{"formula": "TaGe2 (tantalum digermanide)", "sg": "I4/mmm, tetragonal", "lab value": "TaGe2 (P6222): volume 15.79 Å³/atom (diffraction)", "xc": "r2SCAN", "volume [Å^3/atom]": 16}